With PBEsol, we obtain for Li2TiO3 [Immm] (+2.25% shear strain between [001] and [100]) a lowest q = 0 optical phonon frequency ν_opt (minus sign if imaginary) of -176.3 cm^-1, an average high-frequency dielectric constant of 5.447 and an orientationally averaged refractive index in the long-wavelength limit of 2.334. Calculations on Ru3Rh [P-6m2] with PBE yield a lowest q = 0 optical phonon frequency ν_opt (minus sign if imaginary) of 122.8 cm^-1. With SevenNet-l3i5 (machine-learned potential), we obtain for rhombohedral AlGaAsSb [R3m, #160] a lowest q = 0 optical phonon frequency ν_opt (minus sign if imaginary) of 59.71 cm^-1. With BLYP, we obtain for a sheet of Ge a lowest q = 0 optical phonon frequency ν_opt (minus sign if imaginary) of -140.6 cm^-1. With PET-OMat-S (machine-learned potential), we obtain for NiCo2Te4 [Fd-3m] a lowest q = 0 optical phonon frequency ν_opt (minus sign if imaginary) of 82.94 cm^-1. With SevenNet-l3i5 (machine-learned potential), we obtain for Zn3SeTe2 [P-3m1] a lowest q = 0 optical phonon frequency ν_opt (minus sign if imaginary) of -65.95 cm^-1. Calculations on LaYFe2O6 [P-3m1] with SevenNet-l3i5 (machine-learned potential) (remark: not the ground state) yield a lowest q = 0 optical phonon frequency ν_opt (minus sign if imaginary) of 81.83 cm^-1. Calculations on α-quartz GeO2 [P3221] with PBEsol yield a lowest q = 0 optical phonon frequency ν_opt (minus sign if imaginary) of 120.4 cm^-1 and an average high-frequency dielectric constant of 3.176. In experiments on GeO2 (P42/mnm), the electronic permittivity is 4.4 (along c). With r2SCAN, we obtain for orthorhombic GaIn3Sb2P2 [Cmm2, #35] (under 4 GPa pressure) a lowest q = 0 optical phonon frequency ν_opt (minus sign if imaginary) of 43.33 cm^-1. Calculations on Sn2ZrTiO6 [P4mm] with LDA yield a lowest q = 0 optical phonon frequency ν_opt (minus sign if imaginary) of -77.91 cm^-1. Calculations on α-alane (AlH3) with PBE yield a lowest q = 0 optical phonon frequency ν_opt (minus sign if imaginary) of 308.4 cm^-1. With PET-OMat-S (machine-learned potential), we obtain for tetragonal intermetallic CaMnFeBi2 [I-4m2, #119] a lowest q = 0 optical phonon frequency ν_opt (minus sign if imaginary) of 60.93 cm^-1. Calculations on rhombohedral ScAl5N6 (scandium aluminum nitride) [R32, #155] with PBE yield a lowest q = 0 optical phonon frequency ν_opt (minus sign if imaginary) of 153.0 cm^-1, an average high-frequency dielectric constant of 5.276, an orientationally averaged refractive index in the long-wavelength limit of 2.297 and an optical anisotropy Δn (ne − no) of 0.142. Calculations on Ge3SiO8 [C2] (-1.6% biaxial strain in the (010) plane) with PBE yield a lowest q = 0 optical phonon frequency ν_opt (minus sign if imaginary) of 64.06 cm^-1, an average high-frequency dielectric constant of 2.747 and an orientationally averaged refractive index in the long-wavelength limit of 1.657. With PBEsol, we obtain for chalcopyrite GaAgTe2 a lowest q = 0 optical phonon frequency ν_opt (minus sign if imaginary) of 31.15 cm^-1. Calculations on rutile-type ZrO2 [P4_2/mnm, #136] (+1.2% (100) biaxial strain) with PBE yield a lowest q = 0 optical phonon frequency ν_opt (minus sign if imaginary) of 111.3 cm^-1, an average high-frequency dielectric constant of 5.123 and an orientationally averaged refractive index in the long-wavelength limit of 2.263. Experiment gives unstrained ZrO2 (phase not stated) an electronic permittivity of 4.8 (refractive index squared) and a refractive index of 2.2 (average index).